Computed values

## WZ indium monophosphide
GW (G₀W₀@LDA) results
computed smallest direct gap: 1.021 eV
experimental value: InP (P63mc): band gap = 1.42 eV (nanostructure, 300 K, photoluminescence)

## Al3P2As [P3m1, trigonal], shear strain of +2.25% between the [1-100] and [11-20] directions
GW (G₀W₀@LDA) results
computed smallest direct gap: 2.885 eV

## 1T-stannic selenide, under uniaxial strain of -3% in the [1-100] direction
GW (G₀W₀@PBE) results
computed smallest direct gap: 1.609 eV
experimental value: unstrained SnSe2 (CdI2 type, P-3m1): smallest direct gap = 1.97 eV (single crystal, 77 K, allowed direct transitions, optical absorption edge)

## yttrium orthoniobate (YNbO4) [Cmmm, orthorhombic], P = 12 GPa
GW (G₀W₀@LDA) results
computed smallest direct gap: 4.067 eV
experimental value: YNbO4 (C2/c) at ambient pressure: band gap = 4.1 eV (powder, absorption edge and luminescence excitation)

## PbCdTe2 [I4/mcm, tetragonal], P = 4.5 GPa
r2SCAN results
computed smallest direct gap: 0.543 eV

## HfZr2TiO8 [P-42m, tetragonal], P = 10 GPa
PBE results
computed smallest direct gap: 3.519 eV

## ordered MgS0.5Se0.5 [Pmn2_1, orthorhombic]
HSE06@PBE results
computed smallest direct gap: 3.584 eV

## Sc2Ge2Te5 [P-3m1], -2% biaxial strain in the (0001) plane
r²SCAN+rVV10 results
computed smallest direct gap: 0.729 eV

## Ga3AlN4 [P3m1]
GW (G₀W₀@PBE) results
computed smallest direct gap: 3.630 eV
experimental value: Ga3AlN4 (alloy, P63mc): band gap = 3.95 eV (film, 106 nm, 300 K, spectroscopic ellipsometry)

## ScInAlN3 [Imm2]
LDA results
computed smallest direct gap: 2.022 eV

## FeSi-type OsSi [P213]
GW (G₀W₀@PBE) results
computed smallest direct gap: 0.896 eV
experimental value: band gap = 0.34 eV (cubic FeSi type, 300 K)

## cubic Ag2O [Pn-3m]
r2SCAN results
computed smallest direct gap: 0.241 eV
experimental value: band gap = 1.35 eV (approximate)

## δ-HAlO2 [Pmn2_1, orthorhombic]
GW (G₀W₀@PBE) results
computed smallest direct gap: 8.845 eV

## CdIn4As4S [R3m, rhombohedral]
r²SCAN+D3(BJ) results
remark: doubtful: the gap is so narrow that the bands may be crossed or inverted
computed smallest direct gap: 0.135 eV

## Hf2SnGeO8 [Immm, orthorhombic], P = 2.5 GPa
HSE06@PBE results
computed smallest direct gap: 3.889 eV

## Sr2ZrHfO6 [Fm-3m, cubic]
GW (G₀W₀@PBE) results
computed smallest direct gap: 5.069 eV

## ordered Sc0.5Al0.5N [P4/mmm, tetragonal]
WC results
computed smallest direct gap: 0.663 eV

## Pb3ZrTi2O9 [Cmmm, orthorhombic]
PBE results
computed smallest direct gap: 2.139 eV

## Hf2ZrTiO8 [I-4, tetragonal], +2.4% biaxial strain in (100), no Poisson relaxation
HSE06 results
computed smallest direct gap: 5.260 eV

## CsPbFBr2 [P4/mmm], -2.25% uniaxial strain along [110], other dimensions held
LDA results
computed smallest direct gap: 1.302 eV

## HfGeO4 [P-4m2]
PBE0@PBE results
computed smallest direct gap: 3.114 eV

## β-gallium monosulfide, (0001)-plane biaxial strain: +2%
LDA (VWN) results
computed smallest direct gap: 0.870 eV
experimental value: unstrained GaS (P63/mmc): smallest direct gap = 3.05 eV

## BiSbSeTe2, freestanding sheet
LDA results
computed smallest direct gap: 0.949 eV

## cesium cadmium tribromide (CsCdBr3) [P6_3/mmc, hexagonal], shear strain of +3.6% between the [11-20] and [1-100] directions
HSE06@PBE results
computed smallest direct gap: 3.955 eV
experimental value: unstrained CsCdBr3 (P63/mmc): optical gap = 4.1 eV (experimental value quoted from earlier work)